{"formula": "HgCd2ZnO4", "sg": "P3m1", "case": "(11-20) surface, 6.9 Å film", "xc": "PBEsol", "electron affinity (EA) [eV]": 5.01}
{"formula": "hexagonal AgCo (11-20) surface", "sg": "P-6m2, #187", "case": "5.3 Å thick layer", "xc": "PBEsol", "surface energy γ [J m⁻²]": 1.36}
{"formula": "rock-salt HfN", "sg": "Fm-3m, #225", "xc": "AM05", "V/N [A^3/atom]": 11.4, "experimental value": "volume = 11.53 Å³/atom (diffraction)"}
{"formula": "rhombohedral As₃Ga₄P", "sg": "R3m, #160", "case": "iron dopant on a gallium site (site 1 of 4), biaxial ε∥ = -0.5% in (0001) ({111} in cubic indices), 1/16 substitution", "xc": "HSEsol", "computed max. energy gap near EF [eV]": 0.458, "computed energy of the lowest unoccupied state relative to the highest occupied state [eV]": 0.458, "total magnetization of the cell [Bohr magnetons]": 5, "largest local magnetic moment (spin contribution) [Bohr magnetons]": 3.680, "experimental value": "As3Ga4P (alloy, F-43m): band gap = 1.72 eV (film, photoluminescence)"}
{"formula": "B3 AlSb (110) surface", "case": "11.0 Å thick layer", "xc": "PW91", "remark": "doubtful: it includes the strain energy of another functional's geometry", "surface energy γ [J m⁻²]": 0.56}
{"formula": "hexagonal CN₂TiW₂", "sg": "P-6m2, #187", "xc": "PBEsol", "compression modulus [GPa]": 365}
{"formula": "Hf4Nb2C3N3", "sg": "Pm", "case": "neutral Nb vacancy (next to 4 C and 2 N), 24-atom cell", "xc": "PBEsol", "density of states within about 0.4 eV of the Fermi energy [states/eV per atom]": 0.189}
{"formula": "hexagonal HfN₂Zr (11-20) surface", "sg": "P-6m2, #187", "case": "9.4 Å thick layer", "xc": "PET-OMAD-S (machine-learned potential)", "surface energy γ [J m⁻²]": 2.52}
{"formula": "tetragonal AsIn₂P", "sg": "P-4m2, #115", "case": "neutral indium-on-arsenic antisite defect, 32 atoms/cell", "xc": "PBEsol", "remark": "doubtful: the moment doesn't fit the electron count, so bands are partly filled on this k-mesh", "total magnetization of the cell [Bohr magnetons]": 0.981, "largest local magnetic moment (spin contribution) [Bohr magnetons]": 0.240}
{"formula": "trigonal Al₃Cu₂", "sg": "P-3m1, #164", "xc": "PBE", "formation energy [eV atom⁻¹]": -0.17}
{"formula": "trigonal C₂GePb₃ (11-20) surface", "sg": "P3m1, #156", "case": "5.9 Å thick layer", "xc": "PBEsol", "work function Φ [eV]": 3.65}
{"formula": "Sc2InGaN4", "sg": "I4/mmm", "case": "Cd substituting for Ga, 1 in 4", "xc": "PBE", "a [Å]": 4.538, "cell parameter along the c axis [Å]": 9.144, "mean dopant–neighbour distance over the 6 closest atoms [Å]": 2.389, "ΔV/V (per-atom volumes) [%]": 2.289}
{"formula": "cubic Laves phase Al₂Ce", "case": "neutral cerium-on-aluminum antisite defect, Al-rich limit, 24-atom supercell", "xc": "PBEsol", "defect formation energy [eV]": 3.04}
{"formula": "tetragonal Cl₃PY₂", "sg": "P4/mmm, #123", "case": "neutral yttrium vacancy defect, 24-atom host supercell, chemical potentials taken from the elemental phases", "xc": "SevenNet-0 (machine-learned potential)", "defect formation energy [eV]": 5.49}
{"formula": "HfZrSe4", "sg": "P-3m1", "case": "S substituting for Se (site 4 of 4), 1 in 24", "xc": "HSE06", "computed max. energy gap near EF [eV]": 0.746, "computed energy of the lowest unoccupied state relative to the highest occupied state [eV]": 0.746}
{"formula": "orthorhombic CoCuNi", "sg": "Imm2, #44", "xc": "PBE", "density of states within about 0.2 eV of the Fermi energy [states/eV per atom]": 1.192, "average band velocity magnitude at EF [10⁵ m/s]": 2.316, "spin polarisation near the Fermi level [%]": -73.52, "largest local magnetic moment (spin contribution) [Bohr magnetons]": 1.648}